Calculated properties

[MGGAC] GaSb (gallium(III) antimonide), -1.5% (110) biaxial strain: computed band gap = 1.19 eV; vs observed: unstrained GaSb (F-43m): band gap = 0.67 eV
[PBEsol] Pd (palladium) (R-3m): density = 12.11 g/cm³, mean distance to the nearest neighbour = 2.730 Å, lattice constant a = 2.730 Å, lattice constant c = 20.35 Å, mean distance from the Pd site to its 12 nearest neighbours = 2.743 Å; vs observed: Pd (cubic, Fm-3m): density = 12 g/cm³ (293 K)
[r2SCAN0] zinc-blende BeS (F-43m): volume = 14.3 Å³/atom
[HSE06] Be3CdTe4 (P-43m): computed band gap = 2.69 eV
[rSCAN] CdLaPd2 (R-3m): density of states within about 0.2 eV of the Fermi level = 0.498 states/eV per atom, mean Fermi velocity = 5.273 10⁵ m/s
[PBEsol] BaF6V (R-3m): formation energy = -3.32 eV/atom
[PET-OMat-S (machine-learned potential)] Al2SbAs (P-4m2), 3 + 3 superlattice: mean lattice thermal conductivity at 300 K = 22.72 W/(m K), lattice thermal conductivity across the c axis at 300 K = 26.67 W/(m K), lattice thermal conductivity along the c axis at 300 K = 14.82 W/(m K), mean lattice thermal conductivity at 300 K with a single isotope of each element = 22.99 W/(m K)
[PBEsol] Ga2LaSc (P4/mmm) (remark: without LO-TO splitting): highest zone-center phonon frequency = 201 cm-1
[r²SCAN] MnSi (manganese silicide) (Pm-3m): density of states within about 0.2 eV of the Fermi level = 0.905 states/eV per atom, mean Fermi velocity = 4.209 10⁵ m/s, shear modulus (Hill average) = 129.2 GPa, Young's modulus (Hill average) = 332.0 GPa, elastic constant C11 = 392.8 GPa, elastic constant C12 = 189.7 GPa
[PBEsol] GaAl3P2Bi2 (R3m) (remark: without LO-TO splitting): highest zone-center phonon frequency = 414 cm-1
[HSE03] Al2Ir (P-62m): density of states within about 0.2 eV of the Fermi level = 0.197 states/eV per atom
[MACE-MPA-0 (machine-learned potential)] In4O8Sn (C2/m), uniaxially strained by -0.8% along [001]: energy relative to the unstrained cell = 0.351 meV/atom, uniaxial stress, positive in tension = -0.915 GPa